{"formula": "rhombohedral SSeW", "sg": "R3m, rhombohedral", "case": "(0001)-plane biaxial strain: -0.75%", "xc": "SevenNet-l3i5+D3(BJ) (machine-learned potential)", "remark": "without LO-TO splitting", "maximum zone-center phonon frequency (no LO-TO splitting) [1/cm]": 405, "measured": "SSeW (Janus 2H-type monolayer, P3m1): highest zone-centre phonon 423 cm⁻¹ (monolayer, 10 K, Raman)"}